[DFT (PBE)] FeNi3 (Fm-3m): atomic volume = 11 Å3/atom; vs lab value: FeNi3 (Pm-3m): volume = 11.14 Å³/atom (diffraction)
[vdW-DF-C09] PtIr7 (Cmmm), (010) in-plane biaxial strain of +1.2%: atomic volume = 14 Å3/atom
[DFT (PBEsol)] rock-salt hafnium monocarbide (Fm-3m), uniaxially strained by -2% along [001]: atomic volume = 12 Å3/atom
[PET-OMAD-S+D3(BJ) (machine-learned potential)] Cu4OS (P-43m), uniaxially strained by +2% along [111]: atomic volume = 15 Å3/atom
[PET-MAD-S 1.6 (machine-learned potential)] PbGeCSe (R3m), at 2 GPa: atomic volume = 23 Å3/atom
[DFT (PBEsol)] Zn2SeTe (P2): atomic volume = 23 Å3/atom
[RPBE] cubic calcium titanium oxide (Pm-3m): atomic volume = 12 Å3/atom; vs lab value: CaTiO3 (Pnma): volume = 11.17 Å³/atom (298 K, diffraction)
[PW91] NiFe (R-3m): atomic volume = 11 Å3/atom; vs lab value: NiFe (P4/mmm): volume = 11.49 Å³/atom (diffraction)
[DFT-LDA] ordered Ga0.5Al0.5N (Pmc21): atomic volume = 11 Å3/atom
[DFT (PBE)] ordered InP0.5Sb0.5 (R3m), at 8 GPa: atomic volume = 27 Å3/atom
[PET-OMat-S (machine-learned potential)] Zr2CSi (Pmmn), at 3 GPa: atomic volume = 16 Å3/atom
[DFT (PBEsol)] ordered Sc0.5Al0.5N (R-3m): atomic volume = 10 Å3/atom